{"formula": "tetragonal YbNaTeBr", "sg": "P4/mmm", "xc": "r2SCAN+rVV10", "atomic volume [Å³/atom]": 28.9}
{"formula": "monoclinic Cr2SbO6", "sg": "C2/m", "xc": "r2SCAN+U", "atomic volume [Å³/atom]": 10.3}
{"formula": "cubic Ni4TiMg", "sg": "F-43m", "xc": "r²SCAN", "atomic volume [Å³/atom]": 12.4}
{"formula": "rhombohedral EuBaCs2I6", "sg": "R3", "xc": "PBE", "atomic volume [Å³/atom]": 58.5}
{"formula": "tetragonal sodium tetrathioantimonate", "sg": "P-421c", "xc": "r2SCAN+rVV10", "atomic volume [Å³/atom]": 22.7, "experiment": "volume = 23.39 Å³/atom (diffraction)"}
{"formula": "hexagonal caesium hydride (CsH)", "sg": "P63/mmc", "xc": "r2SCAN+rVV10", "atomic volume [Å³/atom]": 30.1, "experiment": "CsH (Fm-3m): volume = 32.40 Å³/atom (diffraction)"}
{"formula": "hexagonal BiAgYb", "sg": "P63mc", "xc": "r2SCAN+rVV10", "atomic volume [Å³/atom]": 25.4}
{"formula": "ScCr2NbS6", "sg": "R-3", "xc": "r2SCAN+rVV10", "atomic volume [Å³/atom]": 19.2}
{"formula": "LiCrSe2", "sg": "P-3m1", "xc": "PBE", "atomic volume [Å³/atom]": 18.5}
{"formula": "rhombohedral In4PrTe5", "sg": "R-3m", "xc": "r²SCAN", "atomic volume [Å³/atom]": 32.9}
{"formula": "LaRuNH2", "sg": "P4/mmm", "xc": "r²SCAN", "atomic volume [Å³/atom]": 11.1}
{"formula": "Cs3Mo2Br9", "sg": "R3m", "xc": "r²SCAN", "atomic volume [Å³/atom]": 34.6, "experiment": "Cs3Mo2Br9 (P63/mmc): volume = 33.18 Å³/atom (diffraction)"}